DFT results

| crystal | symmetry | case | functional | remark | result | experimental value |
|---|---|---|---|---|---|---|
| ScIrSi$_3$ | I4mm | - | SevenNet-0 (machine-learned potential) | - | shear modulus (Hill average) 22.36 GPa; Young's modulus (Hill average) 63.43 GPa; elastic constant C11 136.5 GPa; elastic constant C12 104.9 GPa; elastic constant C13 138.9 GPa; elastic constant C33 242.2 GPa | - |
| AgAuTe | Cmcm | - | optB88-vdW | doubtful: it relaxed to a cell whose proportions differ from the given one's by over 8% | shear modulus (Hill average) 15.77 GPa; Young's modulus (Hill average) 41.99 GPa; Poisson's ratio (Hill average) 0.331; longitudinal speed of sound in a polycrystal 2.556 km/s; transverse speed of sound in a polycrystal 1.284 km/s; elastic Debye temperature 146.6 K | - |
| Mn$_3$Co$_2$Ni | P4/mmm | - | SevenNet-l3i5 (machine-learned potential) | - | shear modulus (Hill average) 81.26 GPa; Young's modulus (Hill average) 181.5 GPa; elastic constant C11 142.6 GPa; elastic constant C12 50.31 GPa; elastic constant C13 48.95 GPa; elastic constant C33 129.2 GPa | - |
| Sn | Pm-3m | at 1 GPa | PBE+D3(BJ) | - | shear modulus (Hill average) 14.05 GPa; Young's modulus (Hill average) 39.01 GPa; elastic constant C11 139.5 GPa; elastic constant C12 17.16 GPa; elastic constant C44 1.62 GPa; Poisson's ratio (Hill average) 0.388 | Sn (I41/amd) at ambient pressure: Young's modulus 49.9 GPa (cast); Sn (tetragonal, I41/amd) at ambient pressure: shear modulus 20.38 GPa (polycrystal), Poisson's ratio 0.33 (298 K) |
| NaCl-type KI | - | - | PBEsol | - | shear modulus (Hill average) 6.16 GPa; Young's modulus (Hill average) 15.83 GPa; elastic constant C11 29.80 GPa; elastic constant C12 3.49 GPa; elastic constant C44 3.50 GPa | shear modulus 5.96 GPa, Young's modulus 15 GPa (polycrystal, 298 K), C11 27.1 GPa (cubic, single crystal, 300 K), C12 4.3 GPa (rocksalt), C44 3.7 GPa (295 K) |
| Janus SnSSe | P3m1 | - | MACE-MPA-0+D3(BJ) (machine-learned potential) | - | shear modulus (Hill average) 19.48 GPa; Young's modulus (Hill average) 48.66 GPa; elastic constant C11 109.7 GPa; elastic constant C12 37.78 GPa; elastic constant C13 8.34 GPa; elastic constant C33 30.37 GPa | - |
| zinc-blende SnGe | - | - | PET-MAD-S 1.6 (machine-learned potential) | - | shear modulus (Hill average) 20.51 GPa; Young's modulus (Hill average) 54.05 GPa; elastic constant C11 67.65 GPa; elastic constant C12 40.29 GPa; elastic constant C44 26.91 GPa | - |
| GaAl$_3$O$_6$ | R$\bar{3}$ | - | r2SCAN | - | shear modulus (Hill average) 127.6 GPa; Young's modulus (Hill average) 317.3 GPa; elastic constant C11 461.0 GPa; elastic constant C12 146.2 GPa; elastic constant C13 79.80 GPa | - |
| RuIrO$_4$ | Cmmm | - | MACE-MPA-0 (machine-learned potential) | - | shear modulus (Hill average) 83.53 GPa; Young's modulus (Hill average) 225.8 GPa; Poisson's ratio (Hill average) 0.352; longitudinal speed of sound in a polycrystal 6.383 km/s; transverse speed of sound in a polycrystal 3.051 km/s; elastic Debye temperature 459.1 K | - |
| CdZnO2 | P-4m2 | - | PBE | - | shear modulus (Hill average) 27.00 GPa; Young's modulus (Hill average) 74.80 GPa; elastic constant C11 158.1 GPa; elastic constant C12 63.91 GPa; elastic constant C13 100.7 GPa; elastic constant C33 134.2 GPa | - |
| TaTiC$_2$ | P4/mmm | - | PET-OMAD-S (machine-learned potential) | - | shear modulus (Hill average) 171.1 GPa; Young's modulus (Hill average) 423.9 GPa; elastic constant C11 489.2 GPa; elastic constant C12 217.1 GPa; elastic constant C13 100.0 GPa; elastic constant C33 623.7 GPa | - |
| GaAlNP | P3m1 | - | PET-OMAD-S (machine-learned potential) | - | shear modulus (Hill average) 51.98 GPa; Young's modulus (Hill average) 135.2 GPa; elastic constant C11 178.5 GPa; elastic constant C12 70.30 GPa; elastic constant C13 72.99 GPa; elastic constant C33 231.8 GPa | - |
| Al$_2$SeS | P$\bar{6}$m2 | - | PET-MAD-S 1.6+D3(BJ) (machine-learned potential) | - | shear modulus (Hill average) 24.85 GPa; Young's modulus (Hill average) 62.37 GPa; elastic constant C11 112.3 GPa; elastic constant C12 32.15 GPa; elastic constant C13 11.88 GPa; elastic constant C33 65.29 GPa | - |
| LiCrAsI | P3m1 | - | MACE-MPA-0 (machine-learned potential) | - | shear modulus (Hill average) 15.36 GPa; Young's modulus (Hill average) 40.14 GPa; elastic constant C11 61.69 GPa; elastic constant C12 24.83 GPa; elastic constant C13 20.11 GPa; elastic constant C33 58.97 GPa | - |
| FeCoPt | Imm2 | - | EAM (force field) | - | shear modulus (Hill average) 46.81 GPa; Young's modulus (Hill average) 130.0 GPa; Poisson's ratio (Hill average) 0.389; longitudinal speed of sound in a polycrystal 4.256 km/s; transverse speed of sound in a polycrystal 1.818 km/s; elastic Debye temperature 266.4 K | - |
| Co$_2$AlCu | P$\bar{6}$m2 | - | MACE-MPA-0 (machine-learned potential) | - | shear modulus (Hill average) 64.75 GPa; Young's modulus (Hill average) 169.7 GPa; elastic constant C11 230.2 GPa; elastic constant C12 125.1 GPa; elastic constant C13 86.36 GPa; elastic constant C33 287.1 GPa | - |